Relaxed structures from a DFT study of interstitial Al in Si3N4 (P31c)

They can include metastable forms and reference structures, such as a clean host or a free molecule. Learned potentials proposed many of the starting structures, and made any amorphous part.

A periodic cell (AlN48Si36, charge +1), relaxed in r2SCAN with forces of up to 0.23 eV/Å left:
85
Lattice="3.8763 -6.7139 5.6197 -7.7525 0 5.6197 -3.8763 -6.7139 -5.6197" pbc="T T T"
N -3.874 -6.727 -3.967
N -2.656 -8.863 -2.586
N -6.33 -6.713 -2.586
N -2.631 -4.62 -2.588
N -1.696 -11.13 -1.273
N -5.031 -9.356 -1.273
N -8.83 -6.506 -1.305
N -1.025 -6.41 -1.25
N -5.469 -4.42 -1.304
N -1.149 -2.641 -1.251
Si -3.56 -8.443 -1.162
N -3.862 -6.743 -1.159
Si -5.479 -6.165 -1.183
Si -2.567 -5.605 -1.154
Si -1.371 -10.006 0.003
Si -6.17 -9.634 0.003
Si -7.979 -7.316 -0.014
Si -0.225 -7.279 0.024
Si -5.191 -3.28 -0.013
Si -2.3 -2.903 0.025
N -2.643 -8.849 0.229
N -6.322 -6.766 0.209
N -2.679 -4.589 0.227
Al -7.764 -4.488 0.426
N -1.162 -10.822 1.531
N -5.562 -9.05 1.531
N -8.77 -7.022 1.536
N -1.033 -7.034 1.544
N -5.049 -4.108 1.538
N -1.682 -2.326 1.544
Si 0.302 -11.741 1.648
Si -2.56 -7.855 1.647
Si -5.499 -7.323 1.646
Si -1.63 -0.594 1.646
Si -10.315 -7.849 1.652
N -3.878 -6.732 1.654
Si -3.563 -5.034 1.653
N -7.754 -4.491 2.515
N 0 -4.492 2.496
N -3.875 -11.207 2.562
Si -4.1 -12.906 2.816
Si -2.29 -10.551 2.817
Si -5.235 -10.163 2.815
Si -0.22 -6.178 2.814
Si 1.57 -3.84 2.815
Si -1.348 -3.457 2.815
Si -7.972 -6.224 2.858
Si -6.142 -3.818 2.858
Si -9.143 -3.434 2.859
N -6.51 -11.327 3.036
N -2.662 -8.864 3.036
N -6.325 -6.707 3.03
N 1.42 -6.718 3.032
N -2.636 -4.608 3.034
N -6.548 -2.15 3.032
N -5.079 -9.269 4.316
N -1.023 -6.417 4.346
Si -6.46 -12.34 4.436
Si -3.564 -8.402 4.438
N -5.576 -4.422 4.369
N -3.871 -6.713 4.462
Si -5.505 -6.159 4.465
Si 2.234 -6.148 4.457
Si -2.551 -5.599 4.458
Si -7.432 -1.712 4.466
N -7.777 -8.963 5.313
N 0.016 -8.952 5.315
N -3.87 -2.276 5.313
Si -6.21 -9.592 5.606
Si -0.214 -7.264 5.622
Si -5.225 -3.295 5.644
N -6.548 -11.306 5.831
N -2.625 -8.838 5.832
N -6.327 -6.766 5.845
N 1.424 -6.74 5.848
N -2.657 -4.602 5.849
N -6.496 -2.124 5.846
N -5.558 -9.058 7.156
N -1.024 -7.032 7.151
N -5.034 -4.115 7.165
Si -2.551 -7.842 7.268
Si -5.5 -7.307 7.272
N -3.872 -6.731 7.273
Si -3.56 -5.028 7.266
N -3.894 -6.735 10.082

A periodic cell (AlN48Si36, charge -5), relaxed in r2SCAN with forces of up to 0.11 eV/Å left:
85
Lattice="3.8763 -6.7139 5.6197 -7.7525 0 5.6197 -3.8763 -6.7139 -5.6197" pbc="T T T"
N -3.885 -6.766 -3.977
N -2.701 -8.933 -2.608
N -6.352 -6.684 -2.551
N -2.598 -4.779 -2.633
N -5.071 -9.339 -1.255
N -1.053 -6.466 -1.281
N -8.823 -6.419 -1.315
N -1.736 -11.108 -1.192
Si -3.555 -8.481 -1.186
Si -2.578 -5.652 -1.162
N -5.542 -4.431 -1.183
N -3.902 -6.774 -1.147
Si -5.517 -6.131 -1.139
N -0.988 -2.888 -1.071
Si -1.345 -10.019 0.026
Si -6.228 -9.592 -0.013
Si -8.026 -7.258 -0.028
Si -0.232 -7.283 0.021
Si -5.246 -3.287 0.035
Si -2.272 -2.953 0.076
N -2.65 -8.848 0.227
N -6.384 -6.737 0.222
N -2.741 -4.619 0.228
N -1.185 -6.872 1.414
N -1.079 -10.845 1.498
N -5.644 -9.023 1.519
N -8.794 -7.048 1.529
Si 0.325 -11.777 1.597
Si -2.604 -7.802 1.618
Si -5.581 -7.291 1.649
N -3.967 -6.711 1.636
N -5.108 -4.103 1.572
N -1.75 -2.291 1.598
Si -10.324 -7.894 1.668
Si -3.64 -5.021 1.657
Si -1.66 -0.552 1.663
N -3.967 -11.218 2.433
N -7.836 -4.455 2.533
N -0.165 -4.46 2.475
N 1.672 -5.838 2.668
Si -4.125 -12.877 2.767
Al -2.293 -10.54 2.799
Si -5.268 -10.191 2.763
Si -0.166 -6.262 2.784
Si -8.05 -6.119 2.809
Si 1.524 -4.068 2.794
Si -6.28 -3.822 2.817
Si -1.431 -3.441 2.839
Si -9.307 -3.326 2.83
N -6.58 -11.314 3.017
N -2.699 -8.754 3.01
N -6.391 -6.666 3.013
N -6.571 -2.124 3.013
N -2.758 -4.556 3.053
Si 0.901 -8.243 3.233
N -5.064 -9.325 4.241
Si 2.119 -6.258 4.331
N -5.609 -4.382 4.339
Si -6.507 -12.341 4.412
Si -3.59 -8.4 4.413
N -3.934 -6.693 4.441
N -1.097 -6.324 4.369
Si -5.562 -6.125 4.448
Si -2.618 -5.57 4.455
Si -7.472 -1.731 4.453
N -3.889 -2.208 5.211
N -7.733 -8.973 5.355
N 0.012 -8.985 5.472
Si -0.174 -7.236 5.543
Si -6.124 -9.647 5.584
Si -5.23 -3.24 5.591
N -6.523 -11.345 5.791
N -2.621 -8.813 5.786
N -6.358 -6.747 5.789
N -2.721 -4.548 5.83
N -6.469 -2.065 5.81
N 1.401 -6.629 5.941
N -5.228 -9.146 6.897
N -1.033 -7.048 7.127
N -4.986 -3.944 7.116
Si -2.584 -7.829 7.223
N -3.868 -6.705 7.204
Si -3.632 -5.006 7.243
Si -5.563 -7.301 7.317
N -3.926 -6.757 10.064

A periodic cell (AlN48Si36, charge -4, atomic moments summing to 0.5 μB), relaxed in r2SCAN with forces of up to 0.31 eV/Å left:
85
Lattice="3.8763 -6.7139 5.6197 -7.7525 0 5.6197 -3.8763 -6.7139 -5.6197" pbc="T T T"
N -3.885 -6.77 -3.983
N -2.708 -8.948 -2.613
N -6.348 -6.679 -2.565
N -2.584 -4.782 -2.643
N -5.074 -9.34 -1.256
N -8.82 -6.421 -1.303
N -1.048 -6.448 -1.286
N -1.72 -11.11 -1.22
Si -3.559 -8.482 -1.191
N -3.895 -6.774 -1.154
Si -2.578 -5.648 -1.166
N -5.53 -4.43 -1.201
Si -5.51 -6.132 -1.146
N -0.974 -2.89 -1.077
Si -1.346 -10.018 0.015
Si -6.222 -9.591 -0.003
Si -8.021 -7.264 -0.018
Si -0.237 -7.272 0.007
Si -5.238 -3.278 0.001
Si -2.25 -2.956 0.069
N -2.649 -8.851 0.218
N -6.378 -6.736 0.216
N -2.747 -4.605 0.219
N -1.181 -6.877 1.41
N -1.087 -10.862 1.478
N -5.638 -9.02 1.529
N -8.794 -7.048 1.534
Si 0.327 -11.78 1.595
Si -2.609 -7.805 1.611
Si -5.577 -7.288 1.647
N -3.963 -6.702 1.63
N -5.079 -4.055 1.555
N -1.773 -2.293 1.593
Si -10.32 -7.898 1.671
Si -3.635 -5.012 1.654
Si -1.657 -0.554 1.655
N -3.97 -11.219 2.434
N -0.171 -4.472 2.476
N -7.826 -4.44 2.504
N 1.604 -5.921 2.713
Si -4.121 -12.871 2.79
Al -2.294 -10.541 2.785
Si -5.264 -10.184 2.774
Si -0.212 -6.273 2.799
Si -8.047 -6.107 2.8
Si 1.51 -4.078 2.778
Si -6.265 -3.814 2.807
Si -1.435 -3.442 2.842
Si -9.288 -3.337 2.846
N -6.577 -11.309 3.024
N -2.697 -8.752 3.007
N -6.386 -6.653 3.01
N -6.568 -2.12 3.016
N -2.758 -4.558 3.055
Si 0.779 -8.373 3.283
N -5.057 -9.324 4.263
N -5.61 -4.384 4.334
Si -6.492 -12.33 4.422
Si -3.584 -8.395 4.409
N -3.932 -6.691 4.45
N -1.09 -6.317 4.391
Si 2.157 -6.223 4.359
Si -5.563 -6.124 4.45
Si -2.623 -5.564 4.457
Si -7.454 -1.732 4.461
N -3.888 -2.217 5.228
N -7.74 -8.964 5.35
N 0.039 -8.949 5.33
Si -6.139 -9.628 5.586
Si -0.208 -7.21 5.593
Si -5.229 -3.251 5.593
N -6.506 -11.329 5.802
N -2.611 -8.803 5.785
N -6.355 -6.753 5.805
N -2.714 -4.551 5.839
N -6.464 -2.072 5.817
N 1.396 -6.649 5.908
N -5.284 -9.081 6.945
N -5.007 -3.987 7.113
Si -2.584 -7.835 7.232
N -1.026 -7.062 7.151
N -3.869 -6.706 7.228
Si -5.545 -7.302 7.32
Si -3.622 -5.003 7.25
N -3.917 -6.754 10.069

A periodic cell (AlN96Si72, charge -5), relaxed in r2SCAN with forces of up to 0.13 eV/Å left:
169
Lattice="0 13.4278 0 11.6288 6.7139 0 -3.8763 6.7139 -11.2395" pbc="T T T"
Si 3.647 12.876 -11.232
Si 6.448 16.861 -11.216
Si 7.55 19.594 -11.219
Si 2.524 23.591 -11.236
Si 5.434 23.968 -11.21
N -2.63 8.816 -11.068
N 1.283 11.343 -11.064
N -2.445 13.396 -11.073
N 5.29 13.414 -11.006
N 1.225 15.57 -11.027
N -2.612 18.035 -11.047
N 5.129 18.005 -11.014
N 1.403 20.129 -11.018
N 5.041 22.289 -11.014
N -1.319 11.008 -9.952
N 6.662 15.968 -9.785
N 6.585 19.999 -9.839
N 2.676 9.346 -9.708
N 2.858 13.086 -9.697
N -1.074 16.201 -9.736
N 2.142 17.835 -9.704
N -1.03 19.796 -9.704
N 5.982 24.567 -9.676
Si 1.287 12.306 -9.606
Si 6.111 12.864 -9.576
N 0.026 13.443 -9.645
N 7.756 13.369 -9.615
Si 0.28 15.139 -9.601
Si 8.1 15.074 -9.641
Si -2.558 18.947 -9.562
Si 5.176 19.064 -9.608
Si 2.203 19.568 -9.577
N 3.816 20.157 -9.6
Si 4.146 21.851 -9.58
Si -1.671 12.852 -9.526
N 3.801 15.651 -8.779
N 7.608 22.41 -8.775
N -0.058 8.966 -8.71
N -2.187 14.306 -8.558
Si 7.601 20.611 -8.46
Si -0.283 7.307 -8.424
Si 1.495 9.604 -8.433
Si -1.526 10.106 -8.409
Si 3.638 14 -8.431
Si -2.331 16.073 -8.438
Al 5.485 16.313 -8.438
Si 2.504 16.68 -8.435
Si 6.332 23.42 -8.41
N -2.579 8.655 -8.257
N 1.213 11.297 -8.209
N 5.293 13.475 -8.19
N 1.194 15.552 -8.193
N -2.684 17.923 -8.213
N 5.073 18.101 -8.219
N 1.378 20.177 -8.204
N 5.003 22.314 -8.174
Si 8.659 18.61 -8.001
N -1.037 6.981 -6.872
N 2.16 9.037 -6.893
N 6.56 10.815 -6.875
N 2.828 13.735 -6.893
Si -1.739 13.868 -6.898
N 2.711 17.53 -6.91
N 6.677 20.538 -6.869
Si 2.216 7.305 -6.792
Si 0.305 11.689 -6.773
Si 8.076 11.673 -6.809
N -0.024 13.38 -6.768
N 7.745 13.377 -6.762
Si 6.136 14.017 -6.762
Si 1.256 14.521 -6.801
Si 9.059 14.504 -6.787
N -1.73 15.734 -6.788
N 6.118 15.717 -6.796
Si 4.201 18.46 -6.812
N 3.839 20.162 -6.76
Si 5.157 21.292 -6.781
N -0.961 10.535 -6.692
N 3.873 11.195 -5.919
N -0.009 17.893 -5.907
Si 1.563 17.237 -5.651
N 7.795 17.87 -5.716
Si 7.62 19.625 -5.713
Si -0.225 6.144 -5.614
Si 2.524 10.155 -5.623
Si 5.438 10.545 -5.603
Si 3.639 12.882 -5.625
Si -1.375 16.851 -5.604
Si 6.416 16.851 -5.57
Si 9.396 17.183 -5.536
N 1.41 6.693 -5.4
N 5.044 8.874 -5.381
N 1.294 11.344 -5.387
N 8.986 11.317 -5.38
N 5.289 13.389 -5.386
N 8.955 15.506 -5.368
N 1.21 15.551 -5.409
N 5.125 18.021 -5.407
N 9.187 20.226 -5.272
N -1.028 6.399 -4.078
N 2.707 9.332 -4.084
N 6.057 11.11 -4.066
N 2.86 13.124 -4.075
N 2.197 17.819 -4.128
N 6.738 19.86 -4.114
N -1.134 2.656 -4.041
Si 2.256 6.127 -3.996
N 3.884 6.709 -3.977
Si 4.182 8.413 -3.966
Si 1.322 12.313 -3.972
Si 9.066 12.3 -3.973
Si 6.117 12.842 -3.968
Si 0.307 15.129 -3.992
N 6.59 16.018 -4.031
N 9.972 17.825 -4.011
Si 5.231 19.031 -4.001
N 0.009 13.429 -3.948
N 7.745 13.414 -3.941
Si 8.06 15.112 -3.948
Si 9.997 19.574 -3.945
N -0.003 8.948 -3.105
N 7.763 8.953 -3.106
N 3.893 15.658 -3.139
Si 2.535 16.692 -2.86
Si -0.213 7.254 -2.81
Si 7.541 7.251 -2.829
Si 1.57 9.605 -2.806
Si 9.336 9.607 -2.794
Si 6.41 9.98 -2.798
Si 3.667 13.977 -2.809
Si 5.451 16.326 -2.791
Si 10.28 16.691 -2.763
N 1.437 6.745 -2.621
N 5.124 8.831 -2.587
N 1.202 11.292 -2.589
N 8.959 11.293 -2.583
N 5.305 13.444 -2.576
N 1.268 15.526 -2.623
N 9 15.528 -2.563
N 5.105 18.015 -2.606
N 9.173 20.144 -2.539
N 2.722 4.105 -1.377
N 6.731 7.022 -1.282
N 2.207 9.036 -1.294
N 9.95 9.036 -1.275
N 6.601 10.808 -1.272
N 2.85 13.722 -1.295
N 10.607 13.715 -1.297
N 6.053 15.737 -1.262
Si 4.185 5.015 -1.182
N 3.883 6.719 -1.195
Si 2.247 7.29 -1.169
Si 5.199 7.834 -1.16
Si 0.313 11.729 -1.158
N -0.007 13.426 -1.173
Si 1.321 14.542 -1.193
N 10.479 17.503 -1.232
Si 9.994 7.307 -1.141
Si 8.081 11.713 -1.147
N 7.755 13.418 -1.147
Si 6.124 14.004 -1.149
Si 9.086 14.532 -1.133
N 3.896 11.213 -0.405
N 0.043 4.469 -0.288
N 7.755 17.905 -0.336
Si 1.657 3.8 -0.025
Si 2.554 10.181 -0.02
Si 5.439 10.54 -0.004
Si 3.641 12.873 -0.001

A periodic cell (AlN96Si72, charge -4, atomic moments summing to 0.4 μB), relaxed in r2SCAN:
169
Lattice="0 13.4278 0 11.6288 6.7139 0 -3.8763 6.7139 -11.2395" pbc="T T T"
Si 3.653 12.859 -11.225
Si 1.568 17.26 -11.233
Si 7.497 19.578 -11.205
Si 2.52 23.578 -11.224
Si 5.437 23.956 -11.222
N -2.572 8.832 -11.043
N 1.281 11.343 -11.044
N 5.309 13.333 -11.04
N -2.481 13.432 -11.044
N 1.217 15.575 -11.026
N -2.619 17.986 -11.035
N 5.116 17.982 -11.041
N 1.38 20.116 -11.033
N 5.022 22.285 -11.036
N -1.39 11.161 -9.876
N 6.577 15.731 -9.947
N 6.505 20.024 -9.857
N 2.666 9.355 -9.688
N 2.877 13.111 -9.694
Si 8.081 15.014 -9.679
N -1.14 16.047 -9.714
N 2.138 17.844 -9.702
N -1.037 19.79 -9.704
N 6.056 24.488 -9.688
Si 1.328 12.317 -9.595
Si 6.129 12.806 -9.587
Si -1.598 12.871 -9.64
N 7.772 13.309 -9.622
N 0.054 13.46 -9.632
Si 0.342 15.147 -9.579
Si -2.547 18.927 -9.574
Si 5.098 19.056 -9.642
Si 2.174 19.579 -9.58
N 3.77 20.182 -9.644
Si 4.14 21.85 -9.591
N 3.911 15.68 -8.757
N -0.124 9.029 -8.696
N 7.72 22.227 -8.709
Al 5.695 16.47 -8.457
Si -0.323 7.353 -8.432
Si 1.46 9.618 -8.433
Si -1.699 10.169 -8.388
Si 3.703 14.037 -8.445
Si -2.341 16.138 -8.43
Si 2.617 16.716 -8.435
Si 7.575 20.309 -8.405
Si 6.424 23.307 -8.436
N -2.589 8.586 -8.284
N -2.226 13.717 -8.285
Si 7.804 17.973 -8.332
N 4.803 18.122 -8.279
N 1.225 11.323 -8.198
N 5.313 13.408 -8.202
N 1.269 15.572 -8.201
N -2.685 17.888 -8.218
N 1.348 20.216 -8.215
N 5.061 22.254 -8.199
N -1.047 6.981 -6.871
N 2.131 9.05 -6.895
N 6.592 10.742 -6.897
N 2.881 13.747 -6.899
N 2.678 17.533 -6.871
Si 2.197 7.324 -6.799
N -1.107 10.79 -6.795
Si 0.328 11.723 -6.777
Si 8.059 11.659 -6.808
N 7.739 13.351 -6.766
Si -1.56 14.037 -6.767
Si 6.125 13.998 -6.783
Si 9.042 14.486 -6.793
Si 1.357 14.562 -6.8
N 6.095 15.686 -6.781
N -1.662 15.757 -6.847
Si 4.133 18.478 -6.799
N 6.698 20.478 -6.819
Si 5.173 21.263 -6.785
N 0.058 13.433 -6.741
N 3.818 20.186 -6.741
N 3.874 11.18 -5.927
N -0.004 17.905 -5.898
N 7.754 17.888 -5.727
Si -0.225 6.161 -5.616
Si 2.52 10.151 -5.627
Si 5.445 10.523 -5.628
Si 3.658 12.87 -5.634
Si 6.379 16.836 -5.583
Si -1.353 16.881 -5.611
Si 1.56 17.241 -5.62
Si 9.347 17.232 -5.57
Si 7.525 19.6 -5.595
N 1.406 6.704 -5.394
N 5.057 8.852 -5.389
N 1.269 11.323 -5.385
N 8.986 11.3 -5.395
N 5.299 13.364 -5.395
N 8.957 15.536 -5.403
N 1.218 15.557 -5.393
N 5.109 18.037 -5.415
N 9.194 20.104 -5.409
N -1.157 2.616 -4.09
N -1.037 6.399 -4.085
N 2.707 9.329 -4.087
N 6.06 11.098 -4.086
N 2.854 13.118 -4.09
N 2.183 17.825 -4.093
N 6.714 19.849 -4.056
Si 2.242 6.131 -3.989
N 3.871 6.707 -3.962
Si 4.18 8.409 -3.975
Si 1.322 12.305 -3.973
Si 9.058 12.301 -3.985
Si 6.119 12.833 -3.979
N -0.001 13.422 -3.959
N 7.746 13.421 -3.967
Si 0.312 15.122 -3.984
Si 8.059 15.123 -3.972
N 6.585 16.031 -4.032
N 9.966 17.814 -4.039
Si 5.192 19.013 -3.985
Si 9.998 19.549 -3.97
N -0.002 8.941 -3.114
N 7.743 8.941 -3.131
N 3.879 15.656 -3.122
Si -0.229 7.249 -2.809
Si 7.531 7.256 -2.792
Si 1.567 9.601 -2.811
Si 9.317 9.596 -2.832
Si 6.394 9.975 -2.81
Si 3.662 13.966 -2.816
Si 5.446 16.313 -2.784
Si 2.527 16.696 -2.828
Si 10.277 16.684 -2.78
N 1.419 6.731 -2.607
N 5.114 8.82 -2.588
N 1.204 11.288 -2.589
N 8.945 11.28 -2.612
N 5.301 13.437 -2.591
N 1.254 15.531 -2.61
N 9 15.522 -2.583
N 5.083 18.003 -2.592
N 9.176 20.157 -2.587
N 2.72 4.099 -1.324
N 6.727 7.023 -1.262
N 2.198 9.021 -1.296
N 9.939 9.02 -1.334
N 6.583 10.802 -1.286
N 2.843 13.699 -1.302
N 10.594 13.71 -1.298
N 6.045 15.728 -1.255
N 10.475 17.504 -1.255
Si 4.185 5.012 -1.162
N 3.868 6.715 -1.174
Si 2.231 7.287 -1.176
Si 5.189 7.834 -1.154
Si 0.316 11.72 -1.155
Si 8.07 11.699 -1.17
N 0.009 13.427 -1.167
N 7.745 13.404 -1.172
Si 6.114 13.991 -1.156
Si 1.334 14.548 -1.18
Si 10.002 7.297 -1.149
Si 9.068 14.526 -1.147
N 0.016 4.457 -0.329
N 3.871 11.177 -0.348
N 7.747 17.89 -0.326
Si 1.62 3.828 0
Si 2.54 10.128 -0.001
Si 10.299 10.1 -0.006
Si 3.628 12.855 0

A periodic cell (AlN48Si36, charge -5), relaxed in HSE06 with forces of up to 0.29 eV/Å left:
85
Lattice="3.8763 -6.7139 5.6197 -7.7525 0 5.6197 -3.8763 -6.7139 -5.6197" pbc="T T T"
N -3.885 -6.768 -3.977
N -2.707 -8.939 -2.609
N -6.355 -6.679 -2.552
N -2.589 -4.78 -2.636
N -5.071 -9.336 -1.253
N -1.056 -6.471 -1.279
N -8.827 -6.419 -1.313
N -1.736 -11.113 -1.194
Si -3.553 -8.48 -1.187
Si -2.577 -5.649 -1.161
N -5.534 -4.432 -1.183
N -3.899 -6.773 -1.146
Si -5.516 -6.133 -1.139
N -0.988 -2.884 -1.077
Si -1.341 -10.023 0.024
Si -6.229 -9.587 -0.011
Si -8.032 -7.262 -0.027
Si -0.233 -7.287 0.024
Si -5.239 -3.284 0.032
Si -2.271 -2.944 0.07
N -2.643 -8.846 0.225
N -6.388 -6.744 0.218
N -2.746 -4.609 0.225
N -1.19 -6.869 1.412
N -1.078 -10.846 1.5
N -5.642 -9.024 1.521
N -8.799 -7.046 1.529
Si 0.327 -11.78 1.597
Si -2.607 -7.8 1.615
Si -5.584 -7.291 1.648
N -3.969 -6.709 1.636
N -5.11 -4.107 1.566
N -1.748 -2.291 1.595
Si -10.325 -7.898 1.669
Si -3.638 -5.019 1.657
Si -1.661 -0.551 1.665
N -3.966 -11.215 2.44
N -7.833 -4.458 2.536
N -0.162 -4.461 2.482
N 1.665 -5.844 2.675
Si -4.129 -12.872 2.771
Al -2.292 -10.544 2.801
Si -5.267 -10.188 2.767
Si -0.175 -6.259 2.781
Si -8.054 -6.119 2.811
Si 1.526 -4.074 2.795
Si -6.278 -3.827 2.817
Si -1.427 -3.438 2.841
Si -9.298 -3.33 2.829
N -6.577 -11.315 3.014
N -2.702 -8.755 3.009
N -6.393 -6.66 3.012
N -6.573 -2.129 3.007
N -2.756 -4.553 3.052
Si 0.915 -8.23 3.233
N -5.066 -9.323 4.245
Si 2.12 -6.259 4.336
N -5.604 -4.383 4.337
Si -6.51 -12.34 4.411
Si -3.591 -8.399 4.414
N -3.933 -6.691 4.443
N -1.095 -6.328 4.366
Si -5.563 -6.125 4.449
Si -7.47 -1.732 4.447
Si -2.617 -5.567 4.454
N -3.89 -2.208 5.214
N -7.733 -8.975 5.362
N 0.015 -8.98 5.457
Si -6.125 -9.645 5.59
Si -0.183 -7.236 5.551
Si -5.227 -3.242 5.59
N -6.528 -11.342 5.789
N -2.615 -8.809 5.782
N -6.356 -6.754 5.792
N -2.726 -4.544 5.831
N -6.464 -2.062 5.805
N 1.396 -6.635 5.942
N -5.224 -9.149 6.903
N -1.037 -7.043 7.13
N -4.989 -3.945 7.116
Si -2.586 -7.83 7.221
N -3.872 -6.708 7.204
Si -3.636 -5.007 7.245
Si -5.565 -7.304 7.319
N -3.927 -6.758 10.061

A periodic cell (AlN48Si36, charge -5), relaxed in DD-RSH-CAM:
85
Lattice="3.8763 -6.7139 5.6197 -7.7525 0 5.6197 -3.8763 -6.7139 -5.6197" pbc="T T T"
N -3.888 -6.766 -3.982
N -2.717 -8.937 -2.617
N -6.35 -6.671 -2.558
N -2.585 -4.786 -2.643
N -5.075 -9.335 -1.255
N -1.054 -6.468 -1.276
N -8.823 -6.422 -1.309
N -1.73 -11.109 -1.194
Si -3.555 -8.478 -1.191
N -3.901 -6.772 -1.151
Si -2.578 -5.649 -1.166
N -5.536 -4.432 -1.179
Si -5.517 -6.132 -1.14
N -0.993 -2.875 -1.077
Si -1.338 -10.019 0.025
Si -6.228 -9.586 -0.008
Si -8.03 -7.264 -0.021
Si -0.233 -7.287 0.029
Si -5.239 -3.285 0.036
Si -2.277 -2.941 0.069
N -2.638 -8.839 0.216
N -6.383 -6.755 0.214
N -2.75 -4.606 0.218
N -1.186 -6.871 1.419
N -1.081 -10.848 1.497
N -5.638 -9.024 1.523
N -8.798 -7.044 1.532
Si 0.325 -11.779 1.593
Si -2.606 -7.8 1.611
Si -5.579 -7.29 1.646
N -3.966 -6.708 1.63
N -5.109 -4.104 1.57
N -1.748 -2.295 1.595
Si -10.327 -7.895 1.664
Si -3.638 -5.018 1.652
Si -1.661 -0.553 1.662
N -3.965 -11.217 2.457
N -0.161 -4.466 2.5
N -7.833 -4.458 2.552
N 1.666 -5.841 2.679
Si -4.128 -12.873 2.776
Al -2.291 -10.545 2.803
Si -5.264 -10.189 2.77
Si -0.174 -6.258 2.791
Si -8.052 -6.118 2.815
Si 1.524 -4.078 2.799
Si -6.279 -3.826 2.82
Si -1.425 -3.44 2.841
Si -9.297 -3.334 2.829
N -6.568 -11.323 3.007
N -2.715 -8.757 3.001
N -6.389 -6.653 3.006
N -2.747 -4.562 3.045
N -6.583 -2.131 3.004
Si 0.915 -8.24 3.231
N -5.066 -9.324 4.247
Si 2.125 -6.256 4.333
N -5.603 -4.381 4.339
Si -6.505 -12.341 4.409
Si -3.591 -8.398 4.411
N -3.935 -6.692 4.439
N -1.098 -6.329 4.374
Si -5.562 -6.123 4.445
Si -7.472 -1.729 4.448
Si -2.619 -5.569 4.452
N -3.89 -2.21 5.233
N -7.732 -8.971 5.371
N 0.01 -8.978 5.47
Si -6.127 -9.644 5.59
Si -0.186 -7.238 5.559
Si -5.226 -3.242 5.596
N -6.539 -11.34 5.781
N -2.61 -8.803 5.778
N -6.355 -6.756 5.786
N -2.734 -4.54 5.823
N -6.459 -2.059 5.801
N 1.398 -6.645 5.934
N -5.229 -9.156 6.903
N -1.039 -7.042 7.135
N -4.993 -3.954 7.116
Si -2.589 -7.83 7.221
N -3.872 -6.705 7.201
Si -3.633 -5.007 7.241
Si -5.563 -7.299 7.315
N -3.923 -6.756 10.058
